Computed values

Compound  Symmetry  Case  measured  Functional  Remark  Cell volume per atom [A^3/atom]
Al4CS2O2  Cmc21  -  -  r²SCAN  -  16
V3 W5  Im-3m, No. 229  (110) plane strained biaxially by +1.5%  -  N12  -  15
ScAl3N4  Pm  -  -  r²SCAN  -  11
Cs2PbBr2At2  I4/mmm  at 1.5 GPa  -  r²SCAN  -  45
Co1 Cr1 Nb1  Imma, No. 74  at 6 GPa  -  r²SCAN  -  13
Cd3SeS2  Cmc21  -  -  PET-OMat-S+D3(BJ) (machine-learned potential)  -  26
L21 MnFe2Si  -  (110) plane strained biaxially by -0.8%  unstrained MnFe2Si (Fm-3m): volume 10.92 Å³/atom (diffraction)  PET-OMat-S (machine-learned potential)  -  11
Lu2 Sb1 Te1  P4/mmm, No. 123  -  -  WC  -  27
Hg3 S1 Se1 Te1  Imm2, No. 44  -  -  PET-OMat-S (machine-learned potential)  -  31
Cd3 Ga1 In2 S3 Sb3  Cm, No. 8  -  -  GGA-PBEsol  -  29
Cu1 Lu1 Y2  P4/mmm, No. 123  -  -  SCAN  -  26
C1 N1 Ta1 Ti1  P-6m2, No. 187  -  -  SevenNet-0 (machine-learned potential)  -  11
germanium(IV) oxide  Ima2, No. 46  +2% uniaxial deformation along [100]  unstrained GeO2 (P42/mnm): volume 9.21 Å³/atom (diffraction)  r²SCAN  -  19
C1 Ge2 Pb5  Pmm2, No. 25  -  -  r²SCAN  -  28
C1 N1 Ta1 W1  Pmm2, No. 25  -  -  r2SCAN+SOC  -  11
Ag1 In2 La1  R3m, No. 160  -  -  r²SCAN  -  25
Al4 Sc1 Ta1  F-43m, No. 216  -  -  PET-MAD-S 1.6 (machine-learned potential)  -  16
Mg2ScPd3  P4/mmm  -  -  BEEF-vdW  -  17
ordered Mg0.4Zn0.6S0.8Se0.2  I-4m2, No. 119  -  -  PBE0+SOC  -  22
CsCl-type PdLi  -  -  volume 13.31 Å³/atom (diffraction)  HSE12s+SOC  -  13
Ba1 Mg1 N12  F222, No. 22  -  -  HSE  -  14
Ag2 Cu1 In1  P4/mmm, No. 123  -  -  r²SCAN  -  17
Au1 Pt1 Ru1 V1  Pmmm, No. 47  (100) plane strained biaxially by +1.5%  -  GGA-PBEsol  -  15
Al3 Cu3 Nb1 Ta1  P4mm, No. 99  -  -  BEEF-vdW  -  15
fcc platinum  -  -  volume 15.09 Å³/atom (diffraction)  GGA-PBEsol  -  15
ordered Sr2As0.5P0.5  Cmcm, No. 63  -  -  PBEsol0  -  31
cubic gallium mononitride  -  -  GaN (P63mc): volume 11.52 Å³/atom (diffraction)  r²SCAN  -  11
Ba2 In1 O6 Os1  Fm-3m, No. 225  -  -  MACE-MPA-0 (machine-learned potential)  not the ground state  15
ordered Ba0.5Sr0.5ZnSi0.5Sn0.5  P3m1, No. 156  -  -  HSE  -  28
ordered CdSnAs0.5Sb1.5  C2, No. 5  -  -  B3LYP+SOC  -  35
TiWCAs  P63mc  -  -  HSE  -  13
Ag1 Zn2 Zr3  P4/mmm, No. 123  -  -  r2SCAN+rVV10  -  19